Simulation summary

PBE+U predicts that orthorhombic Gd₅Sn₂Ge₂ (space group Cmce, No. 64) has a formation energy from the elements of -0.75 eV per atom.

HSE06@PBE predicts that WO3 (space group Cmcm) has a calculated smallest direct gap of 3.019 eV. In the lab, WO3 (P21/c) shows a smallest direct gap of 3.5 eV (direct optical gap, photoelectrochemical).

PBEsol predicts that CaSe (space group Fm-3m) (on the lattice of PbSe) has a nearest-neighbor distance averaged over all atoms of 3.051 Å and an average of the 6 shortest interatomic distances from the Ca site of 3.051 Å.

AM05 predicts that In5P4As (space group Cm) has an electron band mass of 0.03 m0.

CHGNet 0.3.0 (machine-learned potential) gives B2 NiAl (under 2.5 GPa pressure) a volume of 11.8 Å3/atom. In the lab, NiAl (Pm-3m) at ambient pressure shows a volume of 11.96 Å³/atom (diffraction).

PBE predicts that trigonal Hg₈S₄Te₃Se (space group P3m1, No. 156) (in the unit cell of Cd₈S₄Te₃Se) has a nearest-neighbor distance averaged over all atoms of 2.631 Å and an average of the 4 shortest interatomic distances from the Hg site of 2.701 Å.

CHGNet 0.3.0 (machine-learned potential) gives Ti4InAlO2 (space group P-6m2) (-1.6% biaxial strain in the (10-10) plane) a total energy per atom referenced to zero strain of 2.512 meV atom⁻¹ and a mean in-plane stress σ∥ (positive = tensile) of -1.856 GPa.

PBEsol predicts that monoclinic ScLuO₃ (space group P2₁/m, No. 11) has a formation energy from the elements of -3.66 eV per atom.